DFT results

## orthorhombic CaTiO3 (Cmcm)
DFT-HSE06 results
electronic dielectric constant: 5.03
index of refraction: 2.24
birefringence δ: 0.011
reflectivity below the band gap: 0.147
electronic contribution to the polarizability: 7.65 Å³ per formula unit
experiment: CaTiO3 (Pnma): refractive index 2.35 (average index); CaTiO3 (perovskite, Pnma): electronic permittivity 6.3, size of the birefringence 0.017 (at 589 nm)

## rhombohedral CaSn(SO4)3 (R3c)
DFT-r2SCAN results
frequency of the most intense Raman mode: 651 cm-1
percentage share of the strongest Raman line in the spectrum's area: 23
differential Raman cross section per unit volume of the strongest line: 54 ×10⁻⁹ per cm per sr
differential Raman cross section per unit volume summed over all lines: 230 ×10⁻⁹ per cm per sr
mean optical dielectric constant: 2.39

## monoclinic Rb3CuO2 (P2_1/c)
DFT-r2SCAN results
electronic dielectric constant: 3.20
ionic dielectric constant: 4.87
index of refraction: 1.79
birefringence δ: 0.020
reflectivity below the band gap: 0.080
electronic contribution to the polarizability: 14.3 Å³ per formula unit

## orthorhombic CaPdIn4 (Cmcm)
DFT-r2SCAN results
plasma frequency ωp: 5.3 eV
RMS Fermi speed: 0.90 ×10⁶ m/s
ħω_ln: 9.2 meV
ħω̄_2: 12 meV
electron-phonon coupling constant λ times mean square phonon energy: 49 meV²
phonon energy ħω where cumulative λ(ω) reaches λ/2: 9.2 meV

## tetragonal Cu3NbO4 (I-42m)
HSE06 + SOC results
number density of carriers of each sign without doping at 900 K: 7.6e+16 cm⁻³

## hexagonal LiBaAs (P-6m2), T/K = 600
r²SCAN+rVV10 results
median MFP of heat-carrying phonons: 9.4 nm
median group velocity of heat-carrying phonons: 2.1 km/s
median heat-carrier lifetime: 4.4 ps

## beta-NaGaO2, T/K = 300
DFT-r2SCAN results
median MFP of heat-carrying phonons: 53 nm
median group velocity of heat-carrying phonons: 2.9 km/s
median heat-carrier lifetime: 16 ps

## orthorhombic Sr2BN2Cl (Pnma), T/K = 600
DFT-r2SCAN results
lattice thermal conductivity: 1.2 W m-1 K-1
lattice contribution to thermal conductivity in the isotopically pure limit: 1.2 W m-1 K-1
κL at 100 nm grain size: 1.1 W m-1 K-1
lattice contribution to the thermal diffusivity: 0.62 mm²/s
heat capacity at constant volume (Cv): 1.88 MJ/(m³ K)
heat-capacity-weighted mean anharmonic linewidth relative to frequency (%): 6.1

## B2 RuAl (Pm-3m)
DFT-r2SCAN results
E_f: -0.71 eV/atom
experiment: formation enthalpy -124 kJ/mol (give or take 0.017, by direct synthesis calorimetry)

## monoclinic BaRuO4 (P2_1/c)
DFT-r2SCAN results
barium phonon band centre: 92 cm-1
ruthenium phonon band centre: 229 cm-1
oxygen phonon band centre: 379 cm-1

## orthorhombic Cs2Ni3Se4 (Fmmm), T/K = 300
r²SCAN+rVV10 results
50% thermal conductivity accumulation frequency: 40 cm-1
90% thermal conductivity accumulation frequency: 108 cm-1

## low-temperature monoclinic BaBiO3 (P2_1/c)
HSE06 + SOC results
undoped thermopower S at 600 K with relaxation time inversely proportional to the DOS: -468 uV/K
undoped thermopower S at 900 K with relaxation time inversely proportional to the DOS: -315 uV/K

## hexagonal K4I2O9 (P6_3/mmc), mobile electrons
HSE06 + SOC results
Seebeck coefficient S at T = 900 K and doping concentration 1e+18 cm⁻³: -579 uV/K
Seebeck coefficient S at T = 900 K and doping concentration 1e+19 cm⁻³: -382 uV/K
Seebeck coefficient S at T = 900 K and doping concentration 1e+20 cm⁻³: -192 uV/K
Seebeck coefficient S at T = 900 K and doping concentration 1e+21 cm⁻³: -51 uV/K

## orthorhombic PbIn2S4 (Pnma)
DFT-r2SCAN results
one-dimensional rms displacement of Pb atoms at 0 K: 0.042 Å
one-dimensional rms displacement of In atoms at 0 K: 0.041 Å
one-dimensional rms displacement of S atoms at 0 K: 0.053 Å

## monoclinic NdTm3S6 (P2_1/m), T/K = 300
DFT-r2SCAN results
50% thermal conductivity accumulation frequency at 100 nm grain size: 58 cm-1
90% thermal conductivity accumulation frequency at 100 nm grain size: 114 cm-1

## tetragonal La2MnZnAs2O2 (P-4m2)
DFT-r2SCAN results
one-dimensional rms displacement of La atoms at 0 K: 0.034 Å
one-dimensional rms displacement of Mn atoms at 0 K: 0.046 Å
one-dimensional rms displacement of Zn atoms at 0 K: 0.047 Å
one-dimensional rms displacement of As atoms at 0 K: 0.042 Å
one-dimensional rms displacement of O atoms at 0 K: 0.057 Å

## ferroelectric RbH2PO4 (Fdd2), at 300 K
DFT-r2SCAN results
κL,a: 1.9 W m-1 K-1
lattice thermal conductivity along the b axis: 1.6 W m-1 K-1
κL,c: 1.5 W m-1 K-1

## orthorhombic Bi2SiO5 (Cmc2_1), mobile electrons
r²SCAN + SOC results
Seebeck coefficient S at T = 300 K and doping concentration 1e+18 cm⁻³: -492 uV/K
Seebeck coefficient S at T = 300 K and doping concentration 1e+19 cm⁻³: -295 uV/K
Seebeck coefficient S at T = 300 K and doping concentration 1e+20 cm⁻³: -116 uV/K
Seebeck coefficient S at T = 300 K and doping concentration 1e+21 cm⁻³: -18 uV/K

## ErCrO3 (Pnma)
r²SCAN+U results
one-dimensional rms displacement of Er atoms at 0 K: 0.030 Å
one-dimensional rms displacement of Cr atoms at 0 K: 0.034 Å
one-dimensional rms displacement of O atoms at 0 K: 0.052 Å

## KFeF4 (Cmcm)
r²SCAN+U results
remark: without LO-TO splitting
maximum zone-center phonon frequency (no LO-TO splitting): 557 cm-1

## monoclinic TeOF2 (P2_1)
r²SCAN and r²SCAN+rVV10 results
remark: signs depend on the cell's orientation
Pockels tensor component r32 (electronic part): 0.31 pm/V
Pockels tensor component r12 (electronic part): -0.07 pm/V
Pockels tensor component r52 (electronic part): -0.30 pm/V
Pockels tensor component r43 (electronic part): 0.29 pm/V
Pockels tensor component r22 (electronic part): 0.32 pm/V
Pockels tensor component r63 (electronic part): -0.29 pm/V

## tetragonal MgHgSi2As4 (I-4)
DFT-r2SCAN results
distance between the nearest silicon and arsenic atoms: 2.36 Å
distance between the nearest magnesium and arsenic atoms: 2.60 Å
distance between the nearest mercury and arsenic atoms: 2.66 Å

## monoclinic Sr2Ta2O7 (C2/m), T/K = 300
DFT-r2SCAN results
intragranular κ_lat along the a axis (grain size 100 nm): 2.9 W m-1 K-1
intragranular κ_lat along the b axis (grain size 100 nm): 2.0 W m-1 K-1
lattice thermal conductivity κL of an individual 100 nm crystallite along the c axis: 2.5 W m-1 K-1

## tetragonal Ba2Ca2BiSbSe (I4mm)
r²SCAN and r²SCAN+rVV10 results
frequency of the highest polar LO mode: 349 cm-1

## monoclinic IrSbP (P2_1/c)
DFT-r2SCAN results
distance between the nearest iridium and phosphorus atoms: 2.35 Å
distance between the nearest antimony and phosphorus atoms: 2.56 Å

## hexagonal BaSnGe3O9 (P-6c2)
DFT-r2SCAN results
remark: has imaginary modes
largest imaginary phonon frequency: -14 cm-1
maximum phonon frequency: 916 cm-1

## triclinic SrBi6V4O20 (P-1), p-type carriers
r²SCAN + SOC results
Seebeck coefficient S at T = 600 K and doping concentration 1e+18 cm⁻³: 720 uV/K
Seebeck coefficient S at T = 600 K and doping concentration 1e+19 cm⁻³: 521 uV/K
Seebeck coefficient S at T = 600 K and doping concentration 1e+20 cm⁻³: 322 uV/K
Seebeck coefficient S at T = 600 K and doping concentration 1e+21 cm⁻³: 113 uV/K

## hexagonal URuGa (P-62m)
DFT-r2SCAN results
one-dimensional rms displacement of U atoms at 298 K: 0.085 Å
one-dimensional rms displacement of Ru atoms at 298 K: 0.113 Å
one-dimensional rms displacement of Ga atoms at 298 K: 0.089 Å

## monoclinic La4N2S3 (C2/m)
r²SCAN and r²SCAN+rVV10 results
frequency of the highest polar LO mode: 607 cm-1

## monoclinic La2CoMnO6
r²SCAN+U and PBEsol+U results
static dielectric constant κ: 25.4
experiment: static permittivity 11.8 (monoclinic double perovskite, ceramic, 300 K, infrared reflectivity)

## monoclinic Y(SeO4)F (C2/m)
DFT-r2SCAN results
remark: without LO-TO splitting
maximum zone-center phonon frequency (no LO-TO splitting): 959 cm-1

## monoclinic Nd4N2Se3 (C2/c)
DFT-r2SCAN results
αe: 1.76
electron polaron binding energy: 62 meV
conduction-band polaron mass: 1.2 mₑ
αh: 1.98
binding energy of the hole polaron: 69 meV
polaron mass for holes: 1.6 mₑ